{"formula": "ordered W0.4Mo0.6C", "sg": "P-6m2, hexagonal", "xc": "MACE-MPA-0 (machine-learned potential)", "K_0 [GPa]": 415}
{"formula": "gallium tantalate", "sg": "C2/m, monoclinic", "measured": "GaTaO4 (P2/c): band gap 4.61 eV (powder, diffuse reflectance)", "xc": "r2SCAN+D3(BJ)", "calculated band gap E_g [eV]": 4.71}
{"formula": "YScGa", "sg": "P4/nmm, tetragonal", "xc": "HSEsol", "calculated band gap E_g [eV]": 0.00}
{"formula": "MgHfNi4", "sg": "F-43m, cubic", "xc": "MACE-MPA-0 (machine-learned potential)", "cell volume per atom [Å3/atom]": 13.3}
{"formula": "Na2Li2HfO4", "sg": "C2/m, monoclinic", "xc": "MACE-MPA-0 (machine-learned potential)", "lowest zone-center optical phonon frequency (negative if imaginary) [cm⁻¹]": 122.2}
{"formula": "Mg2BC2", "sg": "I4/mmm, tetragonal", "xc": "rev-vdW-DF2", "K_0 [GPa]": 107}
{"formula": "CaAlGaPo4", "sg": "I222, orthorhombic", "xc": "TM", "heat of formation [eV atom⁻¹]": -0.49}
{"formula": "Cu4Cd2SiGeS8", "sg": "Pm, monoclinic", "xc": "PET-OMat-S (machine-learned potential)", "cell volume per atom [Å3/atom]": 19.9}
{"formula": "Hf4AsGaN2", "sg": "P-6m2, hexagonal", "case": "with the lattice vectors of Hf4AuGaN2", "xc": "r2SCAN", "mean nearest-neighbor separation [Å]": 2.415, "⟨d_NN⟩ (As site, 12-fold coordination) [Å]": 2.983}
{"formula": "InAlAsSb", "sg": "Pmm2, orthorhombic", "case": "biaxial ε_∥ = -2.4%, (100) plane", "xc": "LDA", "calculated band gap E_g [eV]": 0.34}
{"formula": "antifluorite magnesium silicide", "case": "biaxial ε_∥ = -2%, (111) plane", "measured": "unstrained Mg2Si (Fm-3m): volume 21.22 Å³/atom (diffraction)", "xc": "r2SCAN0", "cell volume per atom [Å3/atom]": 20.3}
{"formula": "tricalcium tungstate", "sg": "C2/m, monoclinic", "case": "uniaxial strain ε = -3% along [100]", "xc": "HSE06+BSE", "binding energy E_b of the lowest-energy direct exciton [eV]": 1.142, "excitation energy of the lowest-lying bright excitonic state [eV]": 3.949, "refractive index at λ = 589 nm from the Bethe–Salpeter equation": 2.181}
{"formula": "CsPd2H", "sg": "Fd-3m, cubic", "xc": "PBEsol on HSE06 bands + spin-orbit coupling", "orientation-averaged mobility of holes at 300 K [cm²/(V s)]": 22.88}
{"formula": "Ta2WSnS8", "sg": "P3m1", "xc": "rVV10", "cell volume per atom [Å3/atom]": 20.4}
{"formula": "ScPdGe", "sg": "P-62m, hexagonal", "xc": "PBEsol", "electron-phonon resistivity at 300 K [uOhm cm]": 46.5}
{"formula": "Cs2AuI", "sg": "Fm-3m, cubic", "xc": "HSE06", "cell volume per atom [Å3/atom]": 46.3}
{"formula": "SrAuLiSi2", "sg": "I-4m2", "xc": "HSE12s+SOC", "density of electronic states g(E) within roughly 0.2 eV on either side of the Fermi level [states/eV per atom]": 0.293}
{"formula": "Hf3ScTi4P4", "sg": "I4mm, tetragonal", "xc": "HSE06", "calculated band gap E_g [eV]": 0.00}
{"formula": "HfZrZnAg", "sg": "P4mm, tetragonal", "case": "with the lattice vectors of HfZrAuAg", "xc": "PBEsol", "ρλ perpendicular to the c-axis [10⁻¹⁶ Ω m²]": 14.84, "ρλ along the c-axis [10⁻¹⁶ Ω m²]": 53.48}
{"formula": "HfTi2NbN4", "sg": "P3m1, trigonal", "xc": "revTPSS", "cell volume per atom [Å3/atom]": 10.4}
{"formula": "PdPbF6", "sg": "R-3m, rhombohedral", "xc": "HSE06", "calculated direct band gap [eV]": 3.784}
{"formula": "CaAlPO", "sg": "P6_3mc, hexagonal", "xc": "PET-MAD-S 1.6+D3(BJ) (machine-learned potential)", "cell volume per atom [Å3/atom]": 17.2}
{"formula": "HfPd2", "sg": "I4/mmm, tetragonal", "xc": "WC", "density of electronic states g(E) within roughly 0.2 eV on either side of the Fermi level [states/eV per atom]": 0.606, "mean Fermi speed [10⁵ m/s]": 4.148}
{"formula": "HfZr3Ti2N6", "sg": "P-3m1, trigonal", "xc": "HSE12", "density of electronic states g(E) within roughly 0.4 eV on either side of the Fermi level [states/eV per atom]": 0.275}
{"formula": "Ba8CuAu3", "sg": "C2/m", "xc": "r2SCAN", "cell volume per atom [Å3/atom]": 41.7}
{"formula": "Mg2AsPS6", "sg": "R3, rhombohedral", "xc": "rVV10", "lowest zone-center optical phonon frequency (negative if imaginary) [cm⁻¹]": 83.24}
{"formula": "V8Pt", "sg": "I4/mmm", "xc": "MACE-MPA-0 (machine-learned potential)", "cell volume per atom [Å3/atom]": 13.6}
{"formula": "LaIr3Pt2", "sg": "P6/mmm, hexagonal", "xc": "MACE-MPA-0 (machine-learned potential)", "heat of formation [eV atom⁻¹]": -0.49}
{"formula": "Ba3P2Se8", "sg": "R-3m", "xc": "SevenNet-0 (machine-learned potential)", "remark": "without LO-TO splitting", "highest optical phonon frequency at Γ [cm⁻¹]": 333}
{"formula": "Mn2CoAl", "sg": "F-43m", "case": "+0.5% uniaxial strain along [001]", "xc": "r2SCAN", "lowest zone-center optical phonon frequency (negative if imaginary) [cm⁻¹]": 168.3}
{"formula": "Hf3Nb3Pd2", "sg": "Immm", "xc": "PBEsol", "density of electronic states g(E) within roughly 0.4 eV on either side of the Fermi level [states/eV per atom]": 0.899, "Hill-averaged shear modulus G_H [GPa]": 34.33, "aggregate Young's modulus Y (VRH) [GPa]": 95.96, "maximum zone-centre phonon frequency ω_max of the modelled cell [cm⁻¹]": 214.2, "ν_H": 0.398, "longitudinal sound velocity v_l (polycrystalline) [km s⁻¹]": 4.138}
{"formula": "scandium tantalate", "sg": "C2/c, monoclinic", "xc": "HSE06", "remark": "without LO-TO splitting", "highest optical phonon frequency at Γ [cm⁻¹]": 832}